First-principles data

## Zn5Pb2S7 [R3m]
r2SCAN+rVV10 results
energy of formation: -0.83 eV/atom

## WScN3 [C2/m]
r²SCAN results
hole mass (harmonic mean over directions): 1.720 m_e

## LiCu3 [Pm-3m]
GGA-PBEsol results
energy of formation: -0.01 eV/atom

## selenium [C2221], -2% uniaxial strain along [010]
rev-vdW-DF2 results
hole mass (harmonic mean over directions): 0.754 m_e
energy relative to the unstrained cell: 0.211 meV/atom
uniaxial stress, positive in tension: -0.112 GPa
experiment: unstrained Se (trigonal, P3121): hole mass = 1.4 m_e (density-of-states)

## Sn3Hf2Te10 [P-3m1], +1% biaxial strain in the (0001) plane
rev-vdW-DF2 results
volume: 31.8 Å³/atom

## CoAg2Cu [P4/mmm]
rSCAN results
computed band gap: 0.00 eV

## GaAl5N5As [P1], -2.4% biaxial strain in the (001) plane
HSE results
computed band gap: 2.00 eV

## C [I4/mmm]
r2SCAN+D3(BJ)-ATM results
volume: 7.3 Å³/atom
experiment: C (Fd-3m): volume = 5.67 Å³/atom (283 K, diffraction)